Computed values

crystal; symmetry; system; method; cell volume per atom [Å³/atom]; observed
LaIrGa2; Cmcm; no spin; r²SCAN; 20; -
Li5Mn3O8; C2/m; -; r²SCAN+U+rVV10; 8; -
Ag2Se; Fd-3m; -; PBE; 62; Ag2Se (P212121): volume = 19.80 Å³/atom (diffraction)
KCrCl2; I4/mcm; -; r²SCAN+U; 24; -
Na2Mn2OS2; I4/mmm; -; r²SCAN; 17; -
Ca5Mn4O9; I4/mmm; -; r²SCAN+U; 13; -
In2O(PO4); P-1; -; r²SCAN; 13; volume = 12.28 Å³/atom (diffraction)
MgI2; I-42d; spin-restricted; r²SCAN; 43; MgI2 (P-3m1): volume = 34.18 Å³/atom (150 K, diffraction)
Li2MgAl; F-43m; -; HSE06; 18; -
NbSiSe4I4; P-1; -; r²SCAN+rVV10; 35; -
Fe5O6(OH)2; Imm2; -; r²SCAN; 10; -
HoCu2Au4; I4/mmm; -; r²SCAN; 17; -
omeiite (OsAs2); Pnnm; -; PBE; 17; volume = 16.82 Å³/atom (diffraction)
alpha-Li2IrO3; -; -; PBE; 9; -
PbS2O3; P-1; -; PBE; 18; PbS2O3 (Pbca): volume = 16.68 Å³/atom (293 K, diffraction)
Ni5Ga3; Cmmm; -; PBE; 12; volume = 11.92 Å³/atom (diffraction)
CuV2S4; I41/amd; -; r²SCAN; 17; -
RbReBr5; C2/m; -; r²SCAN+rVV10; 30; -
Rb2NaHoF6; Fm-3m; -; r²SCAN+rVV10; 17; -
V6GaSi; Pm-3; -; PBE; 13; -
BeIF; P21/c; -; r²SCAN+rVV10; 23; -
monoclinic NaSbS2; -; -; PBE; 25; NaSbS2 (P-1): volume = 23.95 Å³/atom (diffraction)
V4O3; P4/nmm; -; r²SCAN; 10; -
TiVNi; Cmcm; spin-restricted; r²SCAN; 13; -